First-principles data

HSE06+D3(BJ) predicts that WMo2S4Se2 (space group #156) has a computed E_gap of 1.1 eV.

GGA-PBEsol gives CuAlSSe (space group Pc) (P1 order with 50% unlike pairs) (remark: doubtful: it relaxed to a cell whose proportions differ from the given one's by over 8%) a conduction-band effective mass of 0.16 m0.

HSE predicts that VRu3 (space group #221) has a density of electronic states g(E) within roughly 0.2 eV on either side of the Fermi level of 0.853 states/eV per atom, an average band velocity magnitude at EF of 5.868 10⁵ m/s, a polycrystalline shear modulus in the Voigt-Reuss-Hill approximation of 166.8 GPa, an isotropic Young's modulus in the Voigt–Reuss–Hill (VRH) scheme of 426.9 GPa, a single-crystal elastic constant C11 of 483.1 GPa and a single-crystal elastic constant C12 of 241.9 GPa.

GGA-PBEsol gives PdAgCuS4 (space group Imma) (remark: doubtful: two programs disagree under PBEsol) a formation energy from the elements of -0.1 eV atom⁻¹.

optB88-vdW predicts that Rb2Li2ZrS4 (space group C222) (C222 order with 50% unlike pairs) (remark: doubtful: it includes the strain energy of another functional's geometry) has a relative energy vs. the C222 ordering with 100% heteroatomic pairs of -7.169 meV atom⁻¹.

MACE-MPA-0 (machine-learned potential) predicts that CdIn2GeSb4 (space group #121) has a formation energy from the elements of 0.0 eV atom⁻¹.

MACE-MPA-0 (machine-learned potential) predicts that Sb2Te2Se (space group #71) has a formation energy from the elements of -0.1 eV atom⁻¹.

HSE gives Ti2AlC MAX phase (space group #194) (-3% uniaxial strain along [1-100], other dimensions held) a computed E_gap of 0.0 eV. Experimentally, unstrained Ti2AlC (MAX phase, P63/mmc) has a band gap of 0 eV (a metal, no gap).

GGA-PBEsol gives Ca2N2Br (space group #15) (+0.5% biaxial strain in the (010) plane) (remark: doubtful: the average over energy may be far from the value at the Fermi level itself, and can even change the other way) a density of electronic states g(E) within roughly 0.2 eV on either side of the Fermi level of 0.415 states/eV per atom.

HSE predicts that BaSi7P10 (space group #1) (+0.8% biaxial strain in the (001) plane) has an a of 6.243 Å, a unit cell dimension b of 8.190 Å, a c-axis length of 8.154 Å, a mass per unit volume of 2.868 g/cc, an average nearest-neighbor distance of 2.294 Å and a d_min(P–first shell) of 2.190 Å. Experiment gives BaSi7P10 (P1) a = 6.154, b = 8.042, c = 8.14 Å (single crystal, single-crystal X-ray diffraction, on the paper's own axes).

PBEsol+DMFT predicts that BaRuPtO6 (space group #163) has a largest screened d-shell local moment in the paramagnetic phase of 1.617 Bohr magnetons and a maximum short-time (τ = 0) d-shell moment of 2.191 Bohr magnetons.

r2SCAN+rVV10 predicts that K2PbTa2O7 (space group I4/mmm) has a conduction-band effective mass of 0.48 m0.

PET-OMat-S (machine-learned potential) predicts that ZnTiO3 (space group #62) has a cell volume per atom of 10 A^3/atom.

SevenNet-l3i5+D3(BJ) (machine-learned potential) gives ordered Na0.5Li0.5TaO3 (space group #146) (R3 order with 50% unlike pairs) a relative energy vs. the R3 ordering with 100% heteroatomic pairs of 137.9 meV atom⁻¹.

r2SCAN+D3(BJ) predicts that C6H10F6N2Si (space group P2/c) (at 4 GPa) has a cell volume per atom of 8 A^3/atom. Experiment gives C6H10F6N2Si (P2/c) at ambient pressure a volume of 9.40 Å³/atom (100 K, diffraction).

GGA-PBEsol predicts that V2Al5Fe (space group #115) (remark: not the ground state) has a mass per unit volume of 4.372 g/cc, an average nearest-neighbor distance of 2.608 Å, an a of 3.686 Å, a c-axis length of 8.182 Å and an average distance from the Al site to its first coordination shell of 2.764 Å.

DFT-LDA gives NiAs-type NbS (space group #194) a cell volume per atom of 15 A^3/atom. Experiment gives it a volume of 15.42 Å³/atom (diffraction).

HSE gives W4CuAgGa2 (space group Pm) (+3% biaxial strain in the (001) plane) a cell volume per atom of 16 A^3/atom.

GGA-PBEsol predicts that SbNiCl6 (space group #148) (at 3 GPa) has a cell volume per atom of 21 A^3/atom.

r²SCAN predicts that theta-MnN (space group #139) has a cell volume per atom of 9 A^3/atom.

HSEsol predicts that RhBiSe (space group #198) (at 3 GPa) has a computed E_gap of 0.7 eV.

MACE-MPA-0 (machine-learned potential) gives BaTa7O9 (space group #123) a cell volume per atom of 13 A^3/atom.

GGA-PBEsol predicts that NaCaIrH6 (space group P4/nmm) (+1.6% biaxial strain in the (001) plane, other dimensions held) has a computed Eg (direct) of 3.291 eV.

r²SCAN predicts that ordered In0.5Al0.5P0.25As0.75 (space group #65) (at 8 GPa) has a distance from In to its farthest first-shell neighbor of 2.679 Å and a (V − V0)/V0 of -7.678 %.

HSE gives CoAu3Cu (space group #15) (remark: not the ground state; doubtful: it includes the strain energy of another functional's geometry) a formation energy from the elements of -0.1 eV atom⁻¹.

r²SCAN predicts that CoMo11 (space group #71) has a mass per unit volume of 10.02 g/cc, an average nearest-neighbor distance of 2.696 Å, an a of 4.427 Å, a unit cell dimension b of 6.279 Å, a c-axis length of 13.29 Å and an average nearest-neighbor distance at the 8-coordinate Co site of 2.715 Å.

r²SCAN gives ordered K1.5Na0.5AuAs (space group #6) (at 8 GPa) a cell volume per atom of 23 A^3/atom.

r²SCAN gives Ti3GaN2 (space group #194) (at 5 GPa) a computed E_gap of 0.0 eV.

vdW-DF-C09 gives La2FePdGe4 (space group #38) (no spin) a density of electronic states g(E) within roughly 0.4 eV on either side of the Fermi level of 0.788 states/eV per atom.

r²SCAN predicts that HfNb2Ga4 (space group #71) has a density of electronic states g(E) within roughly 0.2 eV on either side of the Fermi level of 0.244 states/eV per atom.

MGGAC gives Hf3Zr3GaBi2 (space group #189) (+4.5% biaxial strain in the (11-20) plane) a density of electronic states g(E) within roughly 0.2 eV on either side of the Fermi level of 0.269 states/eV per atom.

PET-OMat-S (machine-learned potential) gives V5W4 (space group #164) (remark: without LO-TO splitting) a highest Γ-point phonon frequency of 272 1/cm.